First-principles data

the strontium calcium telluride SrCa₂Te₃ (Immm) was studied in PET-OMat-S+D3(BJ) (machine-learned potential), where its arithmetic mean of the Voigt and Reuss shear moduli equals 24.27 GPa, its Young's modulus (Voigt–Reuss–Hill average) equals 60.65 GPa, its Hill-averaged Poisson ratio equals 0.249, its isotropic aggregate VP equals 3.962 km s⁻¹, its shear sound speed (polycrystalline) equals 2.289 km s⁻¹ and its ΘD (elastic) equals 236.1 K.
Within MACE-MPA-0 (machine-learned potential), the lanthanum rhodium nickel silicide LaRhNiSi₂ (I-4m2) is found to have an arithmetic mean of the Voigt and Reuss shear moduli of 52.89 GPa, a Young's modulus (Voigt–Reuss–Hill average) of 136.6 GPa, an elastic modulus C11 of 174.6 GPa, an elastic modulus C12 of 64.76 GPa, an elastic modulus C13 of 87.27 GPa and an elastic modulus C33 of 153.2 GPa.
the ruthenium palladium arsenide RuPdAs (F-43m) was studied in PET-MAD-S 1.6 (machine-learned potential), where its arithmetic mean of the Voigt and Reuss shear moduli equals 77.09 GPa, its Young's modulus (Voigt–Reuss–Hill average) equals 201.9 GPa, its elastic modulus C11 equals 334.0 GPa, its elastic modulus C12 equals 98.08 GPa, its elastic modulus C44 equals 57.61 GPa and its Hill-averaged Poisson ratio equals 0.310.
Within PET-OMAD-S (machine-learned potential), Nb3IrPt2 (P4/mmm) is found to have an arithmetic mean of the Voigt and Reuss shear moduli of 109.6 GPa, a Young's modulus (Voigt–Reuss–Hill average) of 283.7 GPa, an elastic modulus C11 of 402.6 GPa, an elastic modulus C12 of 95.19 GPa, an elastic modulus C13 of 177.4 GPa and an elastic modulus C33 of 366.8 GPa.
Ca₄N₂BrI (R-3m) was studied in PET-MAD-S 1.6 (machine-learned potential), where its arithmetic mean of the Voigt and Reuss shear moduli equals 39.10 GPa, its Young's modulus (Voigt–Reuss–Hill average) equals 94.95 GPa, its elastic modulus C11 equals 120.7 GPa, its elastic modulus C12 equals 35.32 GPa, its elastic modulus C13 equals 21.38 GPa and its elastic modulus C33 equals 104.1 GPa.
Within PET-OMAD-S (machine-learned potential), Ti2WCu (P4/mmm) is found to have an arithmetic mean of the Voigt and Reuss shear moduli of 44.69 GPa, a Young's modulus (Voigt–Reuss–Hill average) of 121.9 GPa, an elastic modulus C11 of 199.3 GPa, an elastic modulus C12 of 154.5 GPa, an elastic modulus C13 of 108.1 GPa and an elastic modulus C33 of 204.9 GPa.
Within PET-OMat-S (machine-learned potential), the Ta-Mo-Fe compound Ta₂MoFe (Fm-3m) is found to have an arithmetic mean of the Voigt and Reuss shear moduli of 99.57 GPa, a Young's modulus (Voigt–Reuss–Hill average) of 259.6 GPa, an elastic modulus C11 of 397.4 GPa, an elastic modulus C12 of 131.4 GPa, an elastic modulus C44 of 81.90 GPa and a Hill-averaged Poisson ratio of 0.303.
Within PET-OMAD-S (machine-learned potential), AlIn₃Sb₂As₂ (Amm2) is found to have an arithmetic mean of the Voigt and Reuss shear moduli of 23.33 GPa, a Young's modulus (Voigt–Reuss–Hill average) of 60.59 GPa, a highest Γ-point phonon frequency of the simulation cell of 307.2 1/cm, a mixing energy relative to In₃AlSb₄ and In₃AlAs₄ in the Amm2 structure of 18.86 meV/atom, a Hill-averaged Poisson ratio of 0.299 and a Vickers hardness (empirical model) of 3.522 GPa.
Within PET-OMat-S (machine-learned potential), the Zr-Cr-Ti-Mn compound Zr₂CrTiMn₂ (Cmcm) is found to have an arithmetic mean of the Voigt and Reuss shear moduli of 34.91 GPa, a Young's modulus (Voigt–Reuss–Hill average) of 96.00 GPa, a highest Γ-point phonon frequency of the simulation cell of 326.2 1/cm, a Hill-averaged Poisson ratio of 0.375, an isotropic aggregate VP of 5.001 km s⁻¹ and a shear sound speed (polycrystalline) of 2.236 km s⁻¹.
Within PET-OMat-S (machine-learned potential), Hf5TaFe4 (P4/mmm) is found to have an arithmetic mean of the Voigt and Reuss shear moduli of 71.31 GPa, a Young's modulus (Voigt–Reuss–Hill average) of 186.5 GPa, an elastic modulus C11 of 290.6 GPa, an elastic modulus C12 of 90.26 GPa, an elastic modulus C13 of 109.8 GPa and an elastic modulus C33 of 254.6 GPa.
Within PET-OMat-S (machine-learned potential), Mn8N (Fm-3m) is found to have an arithmetic mean of the Voigt and Reuss shear moduli of 100.5 GPa, a Young's modulus (Voigt–Reuss–Hill average) of 243.7 GPa, an elastic modulus C11 of 242.5 GPa, an elastic modulus C12 of 90.72 GPa, an elastic modulus C44 of 121.2 GPa and a Hill-averaged Poisson ratio of 0.213.
Within r2SCAN, the cesium silver tin chloride CsAgSnCl₆ (P312) is found to have an arithmetic mean of the Voigt and Reuss shear moduli of 4.11 GPa, a Young's modulus (Voigt–Reuss–Hill average) of 11.24 GPa, an elastic modulus C11 of 23.37 GPa, an elastic modulus C12 of 15.22 GPa and an elastic modulus C13 of 9.91 GPa.
Within PBEsol, Ni₂SiO₄ (Fd-3m) is found to have an arithmetic mean of the Voigt and Reuss shear moduli of 91.05 GPa, a Young's modulus (Voigt–Reuss–Hill average) of 240.4 GPa, an elastic modulus C11 of 360.6 GPa, an elastic modulus C12 of 154.2 GPa, an elastic modulus C44 of 83.74 GPa and a maximum spin magnetic moment on a single atom of 1.552 μB. When it is measured, the shear modulus is 106 GPa (spinel, single crystal, 298 K), the C11 is 366 GPa (spinel, single crystal, 298 K), the C12 is 155 GPa (spinel, single crystal, 298 K) and the C44 is 106 GPa (single crystal, 293 K, Brillouin spectroscopy). When Ni2SiO4 (Pnma) is measured, the ordered moment is 2.03 μB (for Ni, 2 K, neutron powder diffraction).
Within MACE-MPA-0 (machine-learned potential), the Ti-V-W compound Ti₂V₄W₃ (P-3m1) is found to have an arithmetic mean of the Voigt and Reuss shear moduli of 44.77 GPa, a Young's modulus (Voigt–Reuss–Hill average) of 125.1 GPa, an elastic modulus C11 of 264.9 GPa, an elastic modulus C12 of 167.3 GPa, an elastic modulus C13 of 179.6 GPa and an elastic modulus C33 of 235.4 GPa.
Within PET-OMAD-S+D3(BJ) (machine-learned potential), BiSn₂SbSe₆ (R3) is found to have an arithmetic mean of the Voigt and Reuss shear moduli of 16.21 GPa, a Young's modulus (Voigt–Reuss–Hill average) of 42.59 GPa, a highest Γ-point phonon frequency of the simulation cell of 225.9 1/cm, a mixing energy relative to SnBiSe₃ and SnSbSe₃ in the R-3 structure of 0.186 meV/atom and a Hill-averaged Poisson ratio of 0.314.
α-TeO₂ was studied in r2SCAN, where its arithmetic mean of the Voigt and Reuss shear moduli equals 19.38 GPa, its Young's modulus (Voigt–Reuss–Hill average) equals 50.32 GPa, its elastic modulus C11 equals 53.41 GPa, its elastic modulus C12 equals 49.53 GPa, its elastic modulus C13 equals 18.78 GPa and its elastic modulus C33 equals 93.50 GPa. In the lab, it shows a shear modulus of 19 GPa (paratellurite, 298 K, isotropic average), a Young's modulus of 45 GPa, a C11 of 53.2 GPa, a C12 of 48.6 GPa (paratellurite, 298 K), a C13 of 22 GPa (paratellurite, single crystal, constant electric field) and a C33 of 115.6 GPa (single crystal, resonant ultrasound down to 10 K).
Within PET-OMat-S (machine-learned potential), La₅As₄Bi (I4/mmm) is found to have an arithmetic mean of the Voigt and Reuss shear moduli of 32.64 GPa, a Young's modulus (Voigt–Reuss–Hill average) of 82.89 GPa, an elastic modulus C11 of 100.4 GPa, an elastic modulus C12 of 56.63 GPa, an elastic modulus C13 of 21.87 GPa and an elastic modulus C33 of 138.4 GPa.
Within MACE-MPA-0 (machine-learned potential), the yttrium scandium gallium oxide Y₅ScGa₂O₂ (Amm2) is found to have an arithmetic mean of the Voigt and Reuss shear moduli of 44.41 GPa, a Young's modulus (Voigt–Reuss–Hill average) of 111.1 GPa, a highest Γ-point phonon frequency of the simulation cell of 277.1 1/cm, a mixing energy relative to Y₃GaO and Sc₃GaO in the Cmcm structure of 1.843 meV/atom, a Hill-averaged Poisson ratio of 0.251 and an isotropic aggregate VP of 4.991 km s⁻¹.
Within MACE-MPA-0 (machine-learned potential), Ge₂TeS₃ (C2) is found to have an arithmetic mean of the Voigt and Reuss shear moduli of 12.60 GPa, a Young's modulus (Voigt–Reuss–Hill average) of 31.49 GPa, a highest Γ-point phonon frequency of the simulation cell of 350.8 1/cm, a mixing energy relative to GeS₂ and GeTe₂ in the I-42d structure of 5.125 meV/atom, a Hill-averaged Poisson ratio of 0.250 and an isotropic aggregate VP of 3.220 km s⁻¹.
the cadmium tin telluride CdSn₃Te₄ (Pm-3m) was studied in r2SCAN, where its arithmetic mean of the Voigt and Reuss shear moduli equals 27.62 GPa, its Young's modulus (Voigt–Reuss–Hill average) equals 69.22 GPa, its mixing energy relative to SnTe and CdTe in the Fm-3m structure equals -3.857 meV/atom, its Hill-averaged Poisson ratio equals 0.253, its isotropic aggregate VP equals 3.575 km s⁻¹ and its shear sound speed (polycrystalline) equals 2.055 km s⁻¹.
EuHBr (P4/nmm) was studied in PBEsol, where its arithmetic mean of the Voigt and Reuss shear moduli equals 26.01 GPa, its Young's modulus (Voigt–Reuss–Hill average) equals 64.53 GPa, its elastic modulus C11 equals 80.89 GPa and its elastic modulus C12 equals 27.34 GPa.
Within EAM (force field), the Zr-Pt-Ni-Pd compound ZrPtNi₃Pd (R3m) is found to have an arithmetic mean of the Voigt and Reuss shear moduli of 55.92 GPa, a Young's modulus (Voigt–Reuss–Hill average) of 153.1 GPa, a highest Γ-point phonon frequency of the simulation cell of 380.6 1/cm, a Hill-averaged Poisson ratio of 0.369, an isotropic aggregate VP of 4.862 km s⁻¹ and a shear sound speed (polycrystalline) of 2.217 km s⁻¹.
GeAsSe (C2/m) was studied in PET-OMAD-S+D3(BJ) (machine-learned potential), where its arithmetic mean of the Voigt and Reuss shear moduli equals 21.31 GPa, its Young's modulus (Voigt–Reuss–Hill average) equals 53.98 GPa and its Hill-averaged Poisson ratio equals 0.266.
Within EAM (force field), the Pt-Ni compound PtNi₆ (R-3) is found to have an arithmetic mean of the Voigt and Reuss shear moduli of 77.98 GPa, a Young's modulus (Voigt–Reuss–Hill average) of 206.8 GPa, an elastic modulus C11 of 327.6 GPa, an elastic modulus C12 of 146.2 GPa, an elastic modulus C13 of 122.9 GPa and an elastic modulus C33 of 347.2 GPa.